Simulation summary

## Rb$_2$PbCd$_2$Se$_4$ (space group C2/m, no. 12), +3% axial strain along [010] at fixed cross-section
PET-OMat-S+D3(BJ) (machine-learned potential) results
strain-induced change in total energy: 4.271 meV/atom
uniaxial stress (tension positive): 1.449 GPa

## TaAsO$_5$ (space group P4/nmm, no. 129), uniaxially strained by -2.4% along [110]
PBEsol results
strain-induced change in total energy: 3.455 meV/atom
uniaxial stress (tension positive): -3.540 GPa

## C2H3AgClN (space group P21/m), at 6 GPa
rVV10 results
volume: 10.9 Å3/atom

## CGe$_2$Si$_5$ (space group P3m1, no. 156), +2.25% shear, axes [11-20] and [1-100]
LDA results
remark: without LO-TO splitting
highest optical phonon frequency at Γ: 640 1/cm

## Bi$_2$O$_2$Se (bismuth oxyselenide) (space group I4/mmm, no. 139), uniaxially strained by -0.5% along [100]
PBEsol results
min. optical phonon freq. at Γ (imag. as negative): 53.65 1/cm
directionally averaged lattice thermal conductivity κ$_L$ at 300 K: 2.691 W m⁻¹ K⁻¹
lattice thermal conductivity perpendicular to the c axis at 300 K: 3.239 W m⁻¹ K⁻¹
κ$_L$,c(300 K): 1.595 W m⁻¹ K⁻¹
κ$_l$,avg (300 K, no isotope scattering): 2.711 W m⁻¹ K⁻¹
measured: unstrained Bi2O2Se (I4/mmm): thermal conductivity = 1 W/(m K) (polycrystal, 295 K, measured total); unstrained Bi2O2Se (I4/mmm): thermal conductivity = 1.74 W/(m K) (single crystal, in the basal plane, 300 K, frequency-domain thermoreflectance), thermal conductivity = 0.92 W/(m K) (single crystal, along c, 300 K, frequency-domain thermoreflectance)

## RbHgScF$_6$ (space group P312, no. 149)
vdW-DF-C09 results
calculated band gap: 3.65 eV

## CaHe$_2$SnF$_6$ (space group Fm-3m, no. 225)
r²SCAN results
effective mass of electrons: 0.94 m_0

## CaYAu2Ge2 (space group P-3m1)
PET-OMat-S (machine-learned potential) results
min. optical phonon freq. at Γ (imag. as negative): -30.10 1/cm

## KSrSb (space group P4/nmm, no. 129)
HSE06+BSE results
median optical transition energy: 2.995 eV

## L12 Cu3Al (space group Pm-3m)
LDA results
D(E) averaged from about 0.4 eV below to about 0.4 eV above E$_F$: 0.304 states/eV per atom

## CaBeSi$_2$N$_4$ (space group I-4, no. 82)
HLE17 results
calculated band gap: 4.02 eV

## L12 Mn$_3$Pt, uniaxially strained by +1.2% along [110]
PET-OMat-S (machine-learned potential) results
volume: 13.1 Å3/atom
measured: unstrained Mn3Pt (Pm-3m): volume = 14.08 Å³/atom (diffraction)

## Nb$_3$WAl$_2$ (space group P4/mmm, no. 123)
HSE06 results
D(E) averaged from about 0.4 eV below to about 0.4 eV above E$_F$: 0.572 states/eV per atom
Γ-point frequency of the computational cell's topmost phonon branch: 334.5 1/cm

## TiCd2 (space group P6/mmm)
PBEsol results
stiffness matrix element C12: 80.62 GPa
stiffness matrix element C13: 46.20 GPa
stiffness matrix element C33: 166.5 GPa
stiffness matrix element C44: 40.08 GPa
largest local spin magnetic moment μ$_{spin}$: 0.107 Bohr magnetons
Drude plasma energy ħω_p averaged over directions: 3.759 eV

## Ti$_4$Pt$_4$Sn$_3$Si (space group P-43m, no. 215)
PET-OMAD-S (machine-learned potential) results
shear modulus (VRH average): 59.00 GPa
aggregate Young's modulus Y (VRH): 156.2 GPa
Γ-point frequency of the computational cell's topmost phonon branch: 322.0 1/cm
excess enthalpy over a mechanical mixture of F-43m TiPtSn and F-43m TiPtSi: 10.26 meV/atom
Poisson's ratio from the Hill-averaged bulk and shear moduli: 0.324
polycrystalline longitudinal sound velocity: 4.748 km/s

## Rb$_2$NaRhH$_6$ (space group P-3m1, no. 164)
BLYP results
effective mass of electrons: 1.00 m_0

## Ga$_5$AlAs$_2$Sb$_4$ (space group P3m1, no. 156)
revTPSS results
remark: doubtful: it includes the strain energy of another functional's geometry
formation energy from the elements: -0.14 eV/atom

## K$_2$NaLiSSe (space group Pmm2, no. 25), biaxial ε$_∥$ = +0.5%, (100) plane
r²SCAN results
volume: 25.5 Å3/atom

## Sc$_2$GaAlN$_4$ (space group P4/mmm, no. 123)
WC results
effective mass of electrons: 0.29 m_0

## Ag$_2$InGaSe$_4$ (space group I-42m, no. 121)
r²SCAN results
remark: doubtful: the gap is so narrow that the bands may be inverted
effective mass of electrons: 0.05 m_0

## monoclinic ordered CuGaSe₀.₅S₀.₅Te (space group No. 5)
SevenNet-l3i5 (machine-learned potential) results
formation energy from the elements: -0.38 eV/atom

## MgZn$_2$In$_2$O$_6$ (space group R3m, no. 160), biaxial ε$_∥$ = +1%, (11-20) plane
HSE06 results
calculated direct gap E$_g$,dir: 2.639 eV

## MgTi$_2$Pt$_3$ (space group P4/mmm, no. 123)
r2SCAN+D3(BJ) results
D(E) averaged from about 0.2 eV below to about 0.2 eV above E$_F$: 0.771 states/eV per atom

## NbCo$_3$S$_4$ (space group P-43m, no. 215)
LDA results
remark: not the ground state
total magnetic moment per atom: 0.69 μB/atom